Simulation summary

formula & space group & case & method & remark & result & experiment \\
\hline
Mo$_3$TiSe$_4$Te$_4$ & P3m1 & (0001) biaxial strain, ε = +2% & PBE+rVV10L & - & average DOS within approximately ±0.4 eV of the Fermi level 0.319 states/eV per atom & - \\
HgCdTe$_2$ & P3m1 & +2% biaxial (0001) strain at constant perpendicular cell length & HSE & - & calculated direct band gap 0.283 eV & - \\
PbSi$_3$C$_2$Ge$_2$ & P3m1 & under 2 GPa pressure & DFT-LDA & doubtful: the k-mesh, or the interpolation on it, may be too coarse & average DOS within approximately ±0.2 eV of the Fermi level 0.172 states/eV per atom & - \\
CoI$_2$ & - & atomically thin sheet & PBE+U & doubtful & ionization potential 5.95 eV & - \\
NbTi$_2$N$_3$ & P$\bar{3}$m1 & (0001) biaxial strain, ε = +0.8% & GGA-PBEsol & - & cell parameter a 3.032 Å; unit cell dimension c 7.384 Å; ρ$_{calc}$ 6.515 g cm⁻³; mean NN distance 2.124 Å; distance from nitrogen to the closest atom in its first coordination shell 2.107 Å; longest N bond length in the first coordination shell 2.188 Å & - \\
ZnCoTe$_2$ & P3m1 & - & MACE-MPA-0 (machine-learned potential) & - & lowest optical phonon frequency at Γ (imaginary shown as negative) 46.68 cm^-1 & - \\
V$_7$Li$_6$O$_{14}$ & P$\bar{1}$ & - & PBE+U & - & magnetization M 0.04 μB per atom & - \\
Cu$_2$AgCl$_3$ & I$\bar{4}$m2 & - & GFN1-xTB (tight binding) & - & B$_0$ 54 GPa & - \\
InAlAsBi & R3m & - & GGA-PBEsol & without LO-TO splitting & highest phonon wavenumber at q = 0 (without LO–TO splitting) 342 cm^-1 & - \\
AlIn$_2$As$_2$Sb & P3m1 & - & PET-MAD-S 1.6 (machine-learned potential) & without LO-TO splitting & highest phonon wavenumber at q = 0 (without LO–TO splitting) 322 cm^-1 & - \\
Zn$_3$Mg$_4$O$_7$ & R$\bar{3}$m & 43% unlike-species pairs, R$\bar{3}$m ordering & GGA-PBEsol & - & enthalpy of formation -2.21 eV per atom & - \\
Au$_3$Mn & Cmmm & - & GGA-PBE & not the ground state & average DOS within approximately ±0.2 eV of the Fermi level 0.428 states/eV per atom; average Fermi velocity 5.940 10⁵ m/s; spin polarization ratio near the Fermi energy -28.50 %; maximum site-projected spin moment 3.832 μB & - \\
Al$_4$TeSe$_2$S & - & atomically thin sheet & r²SCAN & doubtful & conduction band minimum below the vacuum level 3.73 eV & - \\
Si3Ge2Sn & P3m1 & +1% uniaxial strain along [0001] & GGA-PBE & - & calculated E$_{gap}$ 0.00 eV & - \\
PbB$_2$CGe & Ima2 & under 12 GPa pressure & r²SCAN & - & average DOS within approximately ±0.2 eV of the Fermi level 0.126 states/eV per atom & - \\
cubic SnCsBr$_3$ & Pm$\bar{3}$m & - & r²SCAN & - & C44 5.83 GPa; Poisson's ratio (Voigt–Reuss–Hill average) 0.299; isotropic aggregate V$_P$ 2.923 km/s; transverse sound velocity v$_t$ of the polycrystalline aggregate 1.564 km/s; elastic-constant Debye temperature T$_D$ 152.8 K & - \\
TaYO$_4$ & P$\bar{4}$m2 & under 4.5 GPa pressure & rSCAN & - & calculated direct band gap 3.318 eV & TaYO4 (C2/c) at ambient pressure: band gap 5.0 eV (transmittance) \\
Ge$_3$N$_4$ & I$\bar{4}$3d & - & PET-OMat-S (machine-learned potential) & - & atomic volume 11.6 Å³ per atom & - \\
GeSiN$_2$O & Cm & -2.25% biaxial (001) strain at constant perpendicular cell length & HSE06@PBE & - & calculated E$_{gap}$ 5.25 eV & - \\
PbHfCd$_2$O$_6$ & I4/m & - & vdW-DF-cx & - & average electron effective mass 0.17 mₑ & - \\
ReMo$_3$S$_8$ & Imm2 & (001) biaxial strain, ε = +2% & DFT-LDA & doubtful & average DOS within approximately ±0.4 eV of the Fermi level 0.258 states/eV per atom & - \\
Cd$_3$ZnO$_4$ & P$\bar{4}$3m & +1.5% uniaxial deformation along [001] & r²SCAN & - & ρ$_{calc}$ 6.366 g cm⁻³; mean NN distance 2.068 Å; distance from cadmium to the closest atom in its first coordination shell 2.204 Å; longest Cd bond length in the first coordination shell 2.205 Å; average Poisson strain -0.705 % & - \\
ZnHg$_3$Te$_4$ & P$\bar{4}$m2 & +2.4% biaxial (001) strain at constant perpendicular cell length & DFT-LDA & - & lowest optical phonon frequency at Γ (imaginary shown as negative) 24.04 cm^-1 & - \\
cuprite-type Ag$_2$O & - & - & MACE-MPA-0+D3(BJ) (machine-learned potential) & - & lowest optical phonon frequency at Γ (imaginary shown as negative) 27.16 cm^-1 & - \\
Ir2Pd & I4/mmm & - & PET-OMAD-S (machine-learned potential) & - & atomic volume 14.2 Å³ per atom & - \\
NbTaY$_6$O$_{14}$ & C2/m & (010) biaxial strain, ε = -1.5% & r²SCAN & - & calculated E$_{gap}$ 3.43 eV & - \\
SnTiPb$_2$O$_6$ & Pmm2 & - & PBE+U & - & calculated direct band gap 1.711 eV & - \\
RuPdNi2Ge4 & Pm & -1.5% biaxial strain in the (001) plane & r²SCAN & - & average DOS within approximately ±0.2 eV of the Fermi level 0.303 states/eV per atom; elastic strain energy 4.999 meV atom⁻¹; half-trace of the in-plane stress tensor (compression negative) -3.688 GPa & - \\
Mg2Ag3In3 & P-6m2 & - & GGA-PBEsol & - & average DOS within approximately ±0.2 eV of the Fermi level 0.296 states/eV per atom & - \\
spherocobaltite (CoCO$_3$) & - & +3% axial strain along [0001] at fixed cross-section & GGA-PBE & - & mean NN distance 1.466 Å; distance from carbon to the closest atom in its first coordination shell 1.297 Å; longest C bond length in the first coordination shell 1.297 Å & - \\
HfAl$_2$PbO$_6$ & Imm2 & - & r²SCAN & doubtful: it includes the strain energy of another functional's geometry & enthalpy of formation -2.93 eV per atom & - \\
HfO$_2$ & P6$_4$22 & under 2 GPa pressure & HSE06@PBE & - & calculated direct band gap 6.330 eV & HfO2 (monoclinic, P21/c) at ambient pressure: smallest direct gap 5.61 eV (powder, 300 K, diffuse reflectance) \\